Computed values

When SnZnO2 (Pca21, orthorhombic) is calculated with TASK, the calculated direct–fundamental bandgap difference (TASK) is 0.02 eV.

We ran r2SCAN on Ga3InSb4 (P-43m, cubic) and found that its ε∞ (r2SCAN) is 16.41.

We ran r²SCAN+DMFT at 600 K with U = 4.2 eV and no U on the anions, paramagnetic on MgMo2O4 (Fd-3m) (u: 4.2, double counting: following, bands: r2scan, kelvin: 600, wavelength: 633) (remark: as a metal, which may be false) and found that its lowest DMFT plasmon energy Ep (most conductive polarization or polarization average) is 2.05 eV.

We ran r2SCAN on dolerophanite (copper oxysulfate) and found that its formation enthalpy is -1.09 eV atom⁻¹. In experiments on Cu2O(SO4) (C2/m), the formation enthalpy is -917 kJ/mol (powder, 298.15 K, HCl solution calorimetry).

We ran r2SCAN on Sn2HgCu5Te4Se4 (P2, monoclinic) and found that its rigidity modulus is 21 GPa and its modulus of elasticity in tension is 55 GPa.

We ran r²SCAN+rVV10 on Cd2GaAsS2 (Cmc21) and found that its D_calc is 4.99 g cm⁻³, its E_hull (compound itself excluded from the hull) is 14 meV per atom and its E_coh per atom is 3.14 eV atom⁻¹.

We ran r2SCAN on the (103) surface of Ir5Al3 (P4/mmm) and found that its workfunction is 4.93 eV.

We ran HSE06 on selenium dioxide (P212121, orthorhombic) and found that its calculated Eg^dir is 4.53 eV and its calculated band-gap energy (incl. SOC) is 4.28 eV.

When PbPtTi6 (Pmna, orthorhombic) is calculated with r2SCAN, the formation enthalpy is -0.44 eV atom⁻¹.

We ran r2SCAN on K (P63/mmc) and found that its Drude plasma frequency calculated with r2SCAN is 4.24 eV, its electrical resistivity of a square nanowire 8 nm wide at 300 K (r2SCAN) is 29.4 μΩ cm, its r2SCAN electron-phonon resistivity at 77 K in the Ziman approximation is 0.78 μΩ cm, its r2SCAN Drude scattering time τ at 300 K is 79.5 fs, its temperature coefficient of the phonon-limited resistivity at 300 K in r2SCAN is 0.339 % per K and its ρ_max/ρ_min over crystal directions in r2SCAN is 1.03. In the lab, K (bcc, Im-3m) shows a plasma energy of 3.72 eV (optical).

We ran r²SCAN+rVV10 on the (010) surface of PdGeSe (Pca21) and found that its E_surf is 0.76 J m⁻².

We ran r²SCAN+rVV10 on AlGe2Si2As (P3m1, trigonal) (temperature: 300) and found that its lattice thermal conductivity along [001] at 300 K obtained by solving the BTE with r2SCAN force constants is 82.77 W m-1 K-1 and its relative increase in κph at T = 300 K with all elements monoisotopic (r²SCAN including dispersion forces) is 22.5 %.